formula	symmetry	case	theory	remark	volume [Å³ per atom]	experiment
m-lanthanum orthoniobate	-	-	SevenNet-0 (machine-learned potential)	doubtful	14.5	volume = 13.95 Å³/atom (diffraction)
ordered Hg$_{0.5}$Zn$_{0.5}$Se	Pmc2$_{1}$	-	GGA-PBEsol	-	25.4	-
Pb$_{3}$ZnSTe$_{3}$	R3m	-	DFT-LDA	-	27.5	-
Lu$_{2}$AuCuGe$_{2}$	P3m1	-	GGA-PBEsol	-	18.4	-
GeSiC2	R3m	-0.5% uniaxial strain along [0001]	GGA-PBEsol	-	11.5	-
FrPtF$_{6}$	R$\bar{3}$m	-1% biaxial strain in the (0001) plane	HSE	doubtful: the cell isn't fully relaxed	20.4	-
Cd2SSe	I41/amd	-	MACE-MPA-0 (machine-learned potential)	-	22.3	-
Al2PSb	Pmc21	-	r²SCAN	-	24.6	-
strontium carbonate	R3m	-	r2SCAN+D3(BJ)-ATM	-	12.6	SrCO3 (Pnma): volume = 12.95 Å³/atom (diffraction)
Y2Sc3AgSe8	R3m	-	MACE-MPA-0 (machine-learned potential)	-	27.4	-
Ti5MoN6	P-3m1	-	r²SCAN	-	9.6	-
In$_{3}$Al$_{3}$Sb$_{2}$As$_{4}$	P3m1	-	GGA-PBEsol	-	27.5	-
AgCoPd$_{2}$As$_{2}$	P$\bar{4}$m2	-	PET-OMat-S (machine-learned potential)	-	15.8	-
RhSn$_{2}$	Fm$\bar{3}$m	-2% biaxial strain in the (001) plane	rev-vdW-DF2	-	22.2	unstrained RhSn2 (I4/mcm): volume = 19.25 Å³/atom (diffraction)
Ga$_{2}$AlN$_{2}$Sb	Cm	-	r²SCAN	-	15.4	-
Ba2InO3F	P4/nmm	+2% biaxial strain in the (001) plane	r²SCAN	-	17.7	-